| compound | space group | case | theory | result | expt. |
|---|---|---|---|---|---|
| MgCo6Ge6 | P6/mmm | -0.5% biaxial strain in the (10-10) plane | SevenNet-0 (machine-learned potential) | strain energy E_s 0.526 meV/atom; avg. in-plane stress (+ = tension) -1.292 GPa | - |
| WGe | P213 | in the RuGe lattice | PBEsol | mean nearest-neighbour distance 2.442 Å; average distance from the W site to its 13 nearest neighbors 2.764 Å | - |
| Li3Te4TaO12 | P1 | - | PBE | computed bandgap 3.05 eV | - |
| Ag2SnCl6 | Fm-3m | - | PBEsol | theoretical density 4.264 g/cm³; mean nearest-neighbour distance 2.619 Å; cell length a 9.481 Å; average distance from the Ag site to its 12 nearest neighbors 3.352 Å | - |
| Ga2AlN3 | P3m1 | P3m1 ordering, 33% unlike pairs | optB88-vdW | computed bandgap 2.55 eV | Ga2AlN3 (alloy, P63mc): band gap 4.09 eV (film, photoluminescence peak) |
| InScNP | P3m1 | - | GW (G0W0 from PBE) | computed E_g (direct) 1.695 eV | - |
| In4NPSb2 | R3m | under an applied pressure of 1 GPa | PBE | density of states within about 0.2 eV of the Fermi energy 0.177 states/eV per atom | - |
| TiV2NbO8 | Cmmm | -0.5% biaxial strain in the (001) plane | PET-OMat-S (machine-learned potential) | strain energy E_s 0.517 meV/atom; avg. in-plane stress (+ = tension) -1.432 GPa | - |